Calculated properties

compound; space group; case; theory; remark; highest zone-center phonon frequency [cm⁻¹]; measured
Li2SnMg2Te4; C2/m; -; GGA-PBEsol; without LO-TO splitting; 301; -
AgSnGaF6; P3; -; r2SCAN+rVV10; without LO-TO splitting; 533; -
ordered Mg0.25Zn0.75S; C2/m; -; LC-ωPBE; without LO-TO splitting; 332; -
LiSc2NbO6; R3; +4.5% biaxial strain in the (0001) plane, other dimensions held; MACE-MPA-0 (machine-learned potential); without LO-TO splitting; 671; -
L10 NiFe; P4/mmm; +2.4% shear strain between [001] and [100]; EAM (force field); without LO-TO splitting; 300; -
TaCo2Al; Fm-3m; -; GGA-PBEsol; without LO-TO splitting; 322; -
Cd4SnS5; I4/mmm; at 1 GPa; PET-OMAD-S (machine-learned potential); without LO-TO splitting; 269; -
Ga7PSb6; I-4m2; -; GGA-PBEsol; without LO-TO splitting; 305; -
Mg6ZnO7; I4/mmm; +0.8% biaxial strain in the (110) plane; GGA-PBEsol; without LO-TO splitting; 647; -
RbNa2H3; Immm; +1.5% uniaxial strain along [001], other dimensions held; PET-MAD-S 1.6 (machine-learned potential); without LO-TO splitting; 874; -
RbZnBiF6; P312; -; r²SCAN; without LO-TO splitting; 434; -
B4N2PAs; P3m1; +0.75% shear strain between [11-20] and [0001]; r²SCAN; without LO-TO splitting; 1003; -
MgPb3O4; P-43m; -; GGA-PBEsol; without LO-TO splitting; 440; -
BiSbSTe2; Cm; +1% uniaxial strain along [010]; r2SCAN+D3(BJ); without LO-TO splitting; 217; -
Sr2CuO2F; R-3m; -; r²SCAN; without LO-TO splitting; 644; -
10H-zinc sulfide; -; -1.6% biaxial strain in the (0001) plane; r²SCAN; without LO-TO splitting; 350; unstrained ZnS (F-43m): highest zone-centre phonon 278 cm⁻¹ (at 16 K, by Raman scattering)
CuAuCdGeTe4; I-4; -; optB88-vdW; without LO-TO splitting; 190; -
TaTiSi2As2; P4mm; -; GGA-PBEsol; without LO-TO splitting; 428; -
Pb3SnS2Se2; Cmmm; at 4 GPa; optPBE-vdW; without LO-TO splitting; 228; -
MgLaNi2P2; P-3m1; -1.5% biaxial strain in the (11-20) plane; MACE-MPA-0 (machine-learned potential); without LO-TO splitting; 311; -
alpha-tin; Fd-3m; -1% biaxial strain in the (110) plane; GFN1-xTB (tight binding); without LO-TO splitting; 219; Sn (diamond cubic (alpha-Sn), Fd-3m): highest zone-centre phonon 198 cm⁻¹ (film, 300 K, Raman spectroscopy)
ordered AgBr0.2I0.8; I4/mmm; -; r²SCAN; without LO-TO splitting; 120; -
ordered Sn0.5Si0.5O2; I-4; at 5 GPa; GGA-PBEsol; without LO-TO splitting; 920; -
β-molybdenum digermanide; I4/mmm; -0.8% uniaxial strain along [001]; GGA-PBEsol; without LO-TO splitting; 273; -